Calculated properties

Calculations on N₄OTi₄ (space group #87) with r2SCAN+rVV10 yield a mean atomic volume of 10.0 Å3/atom. Calculations on the (001) surface of calcium-ferrite-type CaGa2O4 (space group Pnma) (atoms: as cut) with band alignment in G0W0 (on r2SCAN's bands) yield a quasiparticle ionisation energy (IE) from G_0W_0 of 9.65 eV and a G0W0 electron affinity of 3.86 eV. Calculations on cesium thallium bromide (Cs₄TlBr₆) (space group #128) with r2SCAN+rVV10 yield a formation energy from the elements of -1.67 eV atom⁻¹. Calculations on the (112̄1) surface plane of BFe₆Si₂ (space group #189) with the study of adsorption in BEEF-vdW (on RPBE's structures) yield a BEEF-vdW ensemble spread of the O* binding energy of 0.23 eV. Calculations on the (0001) surface plane of N₁₈W (space group #147) with r2SCAN+rVV10 (remark: perhaps lowered by a distortion) yield a surface formation energy of 0.11 J/m^2. With r²SCAN, we obtain for the Mg-Au-In compound Mg₇Au₂In (space group #139) a magnetic moment of 0.00 μB per atom. With r2SCAN+rVV10, we obtain for strontium zirconium oxide (SrZrO₃) (space group #160) a formation energy from the elements of -3.60 eV atom⁻¹. Experiment gives SrZrO3 (Pnma) a formation enthalpy of -1767.3 kJ/mol (298 K). With r2SCANh, we obtain for gamma-In₂Se₃ (space group #169) a magnetic moment of 0.00 μB per atom. With r²SCAN, we obtain for LiO₆ScSi₂ pyroxene (space group #15) a ρ_calc of 3.07 g/cm³, an energy relative to competing phases of -5 meV per atom and an E_coh of 6.37 eV atom⁻¹. Calculations on ordered Sc₀.₂₅Al₀.₇₅N (space group #6) with G0W0@r2SCAN yield an onset energy of fast electron-initiated impact ionization (G0W0) of 7.8 eV, a fast impact ionisation onset E_onset for holes (G₀W₀) of 13.0 eV, a one-shot GW lifetime of electrons 15 eV above the bottom of the conduction band of 0.86 fs and a theoretical G₀W₀ QP energy gap taken as input to the ionization rates of 5.36 eV. Calculations on ordered Mg₂Hf₀.₅Ti₂.₅O₈ (space group #8) with r2SCANh yield a formation energy from the elements of -3.27 eV atom⁻¹. Calculations on Ag8Mg3Ga4WF28 (space group P1) with r²SCAN yield a magnetic moment of 0.00 μB per atom. Calculations on tantalum selenide (Ta₃Se₄) (space group #176) with r²SCAN yield a ρ_calc of 9.38 g/cm³, an energy relative to competing phases of -5 meV per atom, an E_coh of 5.69 eV atom⁻¹ and a DOS at EF of 0.42 per eV per atom. Calculations on the Pd-Pb compound PdPb₂ (space group #140) (spin polarization neglected) with r²SCAN yield a ρ_calc of 12.20 g/cm³, an E_coh of 3.46 eV atom⁻¹ and a DOS at EF of 0.499 per eV per atom. Calculations on wurtzite GaP (space group P63mc) with HSE06 yield a formation energy from the elements of -0.51 eV atom⁻¹. Measurements on GaP (F-43m) find a formation enthalpy of -100 kJ/mol (298 K, thermochemical tables). Calculations on Sc2Mg2Hf (space group P63/mmc) with r²SCAN yield a magnetic moment of 0.00 μB per atom.